Simulation summary

| crystal | symmetry | case | method | calculated energy band gap [eV] | experiment |
|---|---|---|---|---|---|
| Zn2AsBr(11-20) | R3m | film thickness 4.0 Å | LDA | 2.32 | - |
| SrBiSbO6 | P312 | - | r2SCAN | 2.28 | - |
| ordered InTe0.25S0.25Se0.5 | Cm | - | HSE06@PBE | 0.82 | - |
| YRe2SiC | Cmcm | - | revPBE | 0.00 | - |
| monoclinic Li2SO4 | - | - | LDA | 6.05 | - |
| AlP | - | (110) surface slab, thickness ≈ 12 Å, Sb substituted for the outermost P | PBEsol | 0.00 | - |
| Ge3C(11-20) | P-6m2 | film thickness 9.0 Å | r2SCAN | 0.00 | - |
| ScHf2C3(10-10) | P-3m1 | film thickness 5.7 Å | PBEsol | 0.00 | - |
| ordered Na0.5Li0.5NbO3 | R3 | - | HSE06 | 4.52 | - |
| YAlO3(11-20) | R-3c | film thickness 5.3 Å | HSE06@PBE | 5.53 | - |
| RuNiSi2 | P21 | - | LDA | 0.00 | - |
| Y2HfSiO7(010) | Cm | film thickness 4.6 Å | HSE06@PBE | 4.72 | - |
| HfGeO4 | Fmmm | - | HSE06@PBE | 5.72 | - |
| Ba2CaMoO6 | Fm-3m | - | PBE0@PBE | 4.63 | - |
| SnSi5 | P3m1 | (11-20) surface, 6.0 Å film, hydrogen-capped | HSE06 | 2.14 | - |
| CsReN2F2 | C2/c | - | PBE0@PBE | 2.70 | - |
| RbSbF6(11-20) | R-3 | film thickness 15.5 Å | HSEsol | 7.52 | - |
| Lu2Se3(010) | Immm | film thickness 8.3 Å | PBE0@PBE | 3.15 | - |
| Au6SbAsS6 | R3 | - | HSE06@PBE | 1.72 | - |
| NiCoAl | F-43m | (110) surface, 9.7 Å film | PBE | 0.00 | - |
| InSb(110) | - | film thickness 11.6 Å | PBEsol | 0.56 | bulk InSb (sphalerite, F-43m): band gap = 0.17 eV (300 K, direct) |
| LiTiO2(100) | I41/amd | film thickness 6.1 Å | r2SCAN | 0.00 | - |
| Cd2ZnTe3 | P3m1 | - | HSE06 | 1.64 | - |
| SnSSe | P21/m | 2D form, 2L | HSE03 | 1.29 | SnSSe (alloy, P-3m1): band gap = 1.59 eV (nanostructure, diffuse reflectance) |